{"compound": "ZnGaPO", "space_group": "Pca21", "method": "HSE06", "theoretical lowest direct band-gap energy E_dir [eV]": 1.996, "directionally averaged hole effective mass (harmonic mean) [mₑ]": 1.123, "G_H [GPa]": 48.29, "VRH Young's modulus [GPa]": 124.7, "Poisson's ratio (Voigt–Reuss–Hill average)": 0.291, "aggregate compressional wave velocity V_P [km/s]": 5.847}
{"compound": "TiSiC2", "space_group": "R3m, #160", "system": "external pressure of 4.5 GPa", "method": "HSE06", "theoretical lowest direct band-gap energy E_dir [eV]": 2.222}
{"compound": "Sc2Se2O6ClF", "space_group": "Pm", "method": "HSEsol", "theoretical lowest direct band-gap energy E_dir [eV]": 5.659}
{"compound": "cesium strontium fluoride Cs2SrF4", "space_group": "I4/mmm, #139", "system": "(001) biaxial strain, ε = -0.5%", "method": "HSE06", "theoretical lowest direct band-gap energy E_dir [eV]": 7.676, "strain energy per atom [meV atom⁻¹]": 0.258, "mean in-plane stress (negative in compression) [GPa]": -0.341}
{"compound": "NaSrSeCl", "space_group": "R3m", "method": "HSE06", "theoretical lowest direct band-gap energy E_dir [eV]": 3.666}
{"compound": "strontium sulfide SrS2", "space_group": "I4/mcm, #140", "system": "external pressure of 1.5 GPa", "method": "HSE12", "theoretical lowest direct band-gap energy E_dir [eV]": 3.243}
{"compound": "α-GaAgO2", "system": "under uniaxial strain of +3% in the [1-100] direction", "method": "HSE06", "theoretical lowest direct band-gap energy E_dir [eV]": 3.428, "observed": "unstrained GaAgO2 (Pna21): band gap 2.2 eV (powder)"}
{"compound": "lithium vanadium telluride LiVTe2", "space_group": "P6_3/mmc, #194", "system": "+2% equibiaxial strain in (0001), other strain components zero", "method": "B1WC", "theoretical lowest direct band-gap energy E_dir [eV]": 1.078, "strain energy per atom [meV atom⁻¹]": 6.885, "mean in-plane stress (negative in compression) [GPa]": 2.840}
{"compound": "cesium sodium thallium fluoride Cs2NaTlF6", "space_group": "Fm-3m, #225", "method": "HSE06", "theoretical lowest direct band-gap energy E_dir [eV]": 5.699}
{"compound": "cadmium mercury zinc sulfide CdHg3ZnS5", "space_group": "Imm2, #44", "system": "external pressure of 2 GPa", "method": "HSE06", "theoretical lowest direct band-gap energy E_dir [eV]": 1.212}
{"compound": "wurtzite InSb", "method": "PBE0", "theoretical lowest direct band-gap energy E_dir [eV]": 0.967, "observed": "InSb (ZnS type, F-43m): band gap 0.17 eV (298 K)"}
{"compound": "Ca3SrTe2S2", "space_group": "Cmmm, #65", "method": "r2SCANh+SOC", "theoretical lowest direct band-gap energy E_dir [eV]": 2.621}
{"compound": "Sr4AsBiO", "space_group": "I4mm, #107", "system": "lattice fixed to that of Sr4PBiO", "method": "r2SCAN-L", "theoretical lowest direct band-gap energy E_dir [eV]": 1.375}
{"compound": "rubidium silver telluride RbAg3Te2", "space_group": "P-3m1, #164", "method": "HSE06", "theoretical lowest direct band-gap energy E_dir [eV]": 2.723}
{"compound": "Zn3S2Te", "space_group": "P3m1", "system": "-1.5% biaxial strain in the (0001) plane", "method": "PBEsol0", "theoretical lowest direct band-gap energy E_dir [eV]": 1.783}
{"compound": "sodium lithium magnesium selenide NaLiMgSe2", "space_group": "P3m1, #156", "method": "HSE06", "theoretical lowest direct band-gap energy E_dir [eV]": 3.127}